DFT results

| Compound | Space group | Case | Method | Remark | Result | lab value |
|---|---|---|---|---|---|---|
| intermetallic La$_5$PdCu$_2$ | Fmmm | - | DFT (PBEsol) | - | N(E) within ~0.4 eV of E$_F$ 1.253 states/eV per atom | - |
| ScCu5 | F-43m | Lu substituting for Sc, 1 in 4 | HSE06 hybrid DFT | - | N(E) within ~0.4 eV of E$_F$ 0.420 states/eV per atom | - |
| L11 PtCu | R-3m | cadmium atom occupying a platinum lattice site, Cd doping level: 25% | HSEsol | - | N(E) within ~0.4 eV of E$_F$ 0.307 states/eV per atom | - |
| TiNbAl2 | P4/mmm | neutral Nb vacancy, 32-atom cell | rev-vdW-DF2 | - | N(E) within ~0.4 eV of E$_F$ 0.658 states/eV per atom | - |
| Sr2MgIr4Sb3 | P-4m2 | - | HSE06 hybrid DFT | - | N(E) within ~0.4 eV of E$_F$ 0.399 states/eV per atom | - |
| zirconium molybdenum nitride (Zr$_3$Mo$_3$N$_4$) | R32 | neutral native nitrogen interstitial, 40-atom supercell | MS-PBEl | - | N(E) within ~0.4 eV of E$_F$ 0.467 states/eV per atom | - |
| tantalum vanadium chromium carbide (TaVCrC$_2$) | R3m | silicon atom occupying a carbon lattice site (next to 3 Ta and 3 V), sublattice concentration 1/14 | r2SCAN meta-GGA | - | N(E) within ~0.4 eV of E$_F$ 0.606 states/eV per atom | - |
| gupeiite (triiron silicide) | - | - | WC | - | N(E) within ~0.4 eV of E$_F$ 0.928 states/eV per atom; near-E$_F$ spin polarization 19.11 %; maximum local spin moment 2.450 Bohr magnetons | ordered moment = 1.35 μB (DO3 ordered, for Fe, polarized neutron diffraction) |
| niobium nickel phosphide (Nb$_4$NiP) | P4/mcc | - | DFT (PBEsol) | - | N(E) within ~0.4 eV of E$_F$ 0.849 states/eV per atom | - |
| intermetallic CaMg$_{14}$Zr | P4/mmm | neutral zirconium antisite on the magnesium site (site 4 of 5), 32-atom supercell | DFT (PBEsol) | - | N(E) within ~0.4 eV of E$_F$ 0.604 states/eV per atom | - |
| barium gold tin arsenide (Ba$_2$Au$_3$Sn$_4$As) | P-4m2 | - | r2SCAN meta-GGA | - | N(E) within ~0.4 eV of E$_F$ 0.377 states/eV per atom | - |
| SnSbAs$_2$ | R3m | - | rVV10 | - | N(E) within ~0.4 eV of E$_F$ 0.473 states/eV per atom | - |
| ordered Sn$_{0.1875}$Si$_{0.3125}$Ge$_{0.5}$ | R3m | neutral germanium vacancy (site 8 of 8), 48-atom supercell | BEEF-vdW | - | N(E) within ~0.4 eV of E$_F$ 0.146 states/eV per atom | - |
| intermetallic Ag$_5$InSn | C2/c | aluminum atom occupying an indium lattice site, sublattice concentration 1/4 | DFT (PBEsol) | - | N(E) within ~0.4 eV of E$_F$ 0.250 states/eV per atom | - |
| L12 MnNi$_3$ | - | silicon atom occupying a nickel lattice site, sublattice concentration 1/24 | DFT (PBEsol) | - | N(E) within ~0.4 eV of E$_F$ 0.993 states/eV per atom; near-E$_F$ spin polarization 22.12 %; maximum local spin moment 3.133 Bohr magnetons | - |
| intermetallic TaNb$_2$W$_8$ | C2/m | - | DFT (PBEsol) | - | N(E) within ~0.4 eV of E$_F$ 0.422 states/eV per atom | - |
| VSn2PtSe8 | P2/m | - | rVV10 | - | N(E) within ~0.4 eV of E$_F$ 0.479 states/eV per atom; near-E$_F$ spin polarization 40.30 %; maximum local spin moment 1.394 Bohr magnetons | - |
| triclinic CuWO4 | P-1 | Ru substituting for Cu, 1 in 4 | HSE06 hybrid DFT | not the ground state; doubtful: the cell isn't fully relaxed | N(E) within ~0.4 eV of E$_F$ 0.016 states/eV per atom; total magnetic moment per cell 3 Bohr magnetons; maximum local spin moment 0.794 Bohr magnetons | - |
| Y$_5$Ge$_3$O | P6$_3$/mcm | nitrogen atom occupying an oxygen lattice site, sublattice concentration 1/4 | DFT (PBEsol) | - | N(E) within ~0.4 eV of E$_F$ 0.364 states/eV per atom | - |
| titanium rhodium nickel antimonide (Ti$_2$RhNiSb$_2$) | R3m | neutral nickel vacancy, 24-atom supercell | optB88-vdW | - | N(E) within ~0.4 eV of E$_F$ 0.619 states/eV per atom | - |
| titanium niobium aluminum carbide (Ti$_5$NbAl$_2$C$_4$) | P3m1 | neutral titanium antisite on the aluminum site (next to 6 Al, 3 Nb and 3 Ti), 48-atom supercell | r2SCAN meta-GGA | - | N(E) within ~0.4 eV of E$_F$ 0.372 states/eV per atom | - |
| intermetallic Co$_3$Pd | I4/mmm | copper atom occupying a cobalt lattice site (site 2 of 2), Cu doping level: 16.7% | vdW-DF2 | - | N(E) within ~0.4 eV of E$_F$ 1.050 states/eV per atom; near-E$_F$ spin polarization -73.00 %; total magnetic moment per cell 9.332 Bohr magnetons; maximum local spin moment 1.804 Bohr magnetons | - |
| palladium silver gallium fluoride (PdAg$_2$GaF$_6$) | P-1 | neutral helium interstitial defect, 30-atom supercell | HSE06 hybrid DFT | doubtful: the average over energy may be far from the value at the Fermi level itself, and can even change the other way | N(E) within ~0.4 eV of E$_F$ 0.238 states/eV per atom | - |
| intermetallic IrAl$_3$ | P6$_3$/mmc | indium atom occupying an iridium lattice site, In doping level: 12.5% | HSE06 hybrid DFT | - | N(E) within ~0.4 eV of E$_F$ 0.161 states/eV per atom | - |